Task: estimate the r2SCAN meta-GGA result for Sn₂₃Rh₃₆Y in R3, no. 146.
Answer: calculated bandgap 0.00 eV

Task: estimate the HSE06 hybrid DFT result for TbBi2O4Br in P4/mmm (remark: 4f levels left out).
Answer: calculated bandgap 2.27 eV

Q: What does r2SCAN+U give for TiCu₇Lu₂₄O₄₈ in P1, no. 1?
A: The calculated bandgap is 0.68 eV.

Task: estimate the HSE06 hybrid DFT result for ZnCu₂GeSe₂S₂ in C2, no. 5.
Answer: calculated bandgap 1.46 eV
Experiment gives ZnCu2GeSe2S2 (alloy, I-4) a band gap of 1.69 eV (film, external quantum efficiency edge).